Computed values

When the (11-20) surface of Hf4AuC2P (P-6m2) (5.0 Å thick film) is calculated with HSE, the computed Eg is 0.00 eV.

When the (010) surface of BaIn2Ga (Amm2) (10.1 Å thick film) is calculated with HSE, the computed Eg is 0.00 eV.

When YPd2Sb (P63/mmc) is calculated with HSE03, the computed Eg is 0.00 eV.

When BaRh2GaAs (I4mm) is calculated with HSE, the computed Eg is 0.00 eV.

When the (001) surface of pyrite-type iron ditelluride (12.4 Å thick film) is calculated with HSE, the computed Eg is 1.37 eV. Experimentally, bulk FeTe2 (Pnnm) has a band gap of 0.35 eV (electrical transport).

When YZrGe (I4/mmm) is calculated with HSE, the computed Eg is 0.00 eV.

We ran HISS on Cs2PdTe2 (Immm) and found that its computed Eg is 1.46 eV.

When a thin (001)-oriented layer of Ir6NiGa5 (parent-cubic {110} orientation, thickness of about 13 Å, with replacement of the outermost gallium by cadmium) is calculated with PBEsol+DMFT, the computed Eg is 0.00 eV.

When the (001) surface of YS2 (P21/c) (15.4 Å film) is calculated with HSE, the computed Eg is 1.96 eV.

We ran r²SCAN on the (010) surface of Ta3Pd (Cmmm) (11.0 Å thick film) and found that its computed Eg is 0.00 eV.

When LaYO3 (R-3) is calculated with r²SCAN, the computed Eg is 4.53 eV.

When the (11-20) surface of PdNiAuIn2 (P3m1) (6.5 Å thick film) is calculated with HISS, the computed Eg is 0.00 eV.

When Zr3W2 (Fmmm) is calculated with HSE, the computed Eg is 0.00 eV.

When the (100) surface of SrRh2Sn2 (P4/nmm) (4.5 Å thick film) is calculated with HSE, the computed Eg is 0.00 eV.

When the (10-10) surface of Nb4V2Mo3 (P-3m1) (15.5 Å film) is calculated with HISS, the computed Eg is 0.00 eV.

We ran PBEsol+D3(BJ) on a thin (110)-oriented layer of HgTl (roughly 11 Å in thickness, outermost Hg sites occupied by Li) and found that its computed Eg is 0.00 eV.

We ran GGA-PBEsol on the (010) surface of La3ScO6 (Amm2) (4.7 Å thick film) (remark: doubtful: the cell's symmetry or starting geometry may have kept it from a lower structure) and found that its computed Eg is 1.16 eV.

When the (010) surface of Ti2NiAs (P21/m) (7.1 Å thick film) is calculated with HSE, the computed Eg is 0.00 eV.

We ran GGA-PBEsol on SrVO3 (P21/m) and found that its computed Eg is 0.00 eV.

We ran HSE on the (001) surface of Pd2Au2AgCu2 (C2/m) (17.7 Å thick film) and found that its computed Eg is 0.00 eV.

We ran GGA-PBEsol on the (101) surface of Fe2Al (I4/mmm) (13.6 Å film) and found that its computed Eg is 0.00 eV.

When a 2D slab of GaAlSe3 (Cmc21) (2-layer-thick film) is calculated with GW (G0W0 from r2SCAN), the computed Eg is 3.28 eV.

We ran HSE12s on Ta10W (C2/m) and found that its computed Eg is 0.00 eV.

When the (010) surface of CsPdCl3 (Ibam) (13.6 Å thick film) is calculated with HSE12+SOC, the computed Eg is 3.78 eV.

When a 2D slab of GaAlSeS (P-3m1) (1-layer-thick film) is calculated with HISS, the computed Eg is 3.17 eV.

When the (11-20) surface of CsZnAs (P-6m2) (10.6 Å thick film) is calculated with vdW-DF3-opt1, the computed Eg is 0.86 eV.

When the (100) surface of MnIr2Ni6 (P-1) (8.6 Å film) is calculated with DFT-LDA (remark: not the ground state), the computed Eg is 0.00 eV.

When the (110) surface of SnGe5 (Cmc21) (H-capped slab of thickness 12.3 Å) is calculated with HSE, the computed Eg is 1.36 eV.

When the (100) surface of CsHO (Pnma) (8.8 Å film) is calculated with HSE, the computed Eg is 3.95 eV.

When ScTeS2 (P21/m) is calculated with r2SCAN+rVV10, the computed Eg is 0.00 eV.

We ran HSE on Cs2TaBr4I2 (I4/mmm) (remark: doubtful: a missing or small moment may come from starting with too little spin, or none) and found that its computed Eg is 0.00 eV.

When the (100) surface of Ag4Cu (P4/nmm) (11.4 Å film) is calculated with HSE, the computed Eg is 0.00 eV.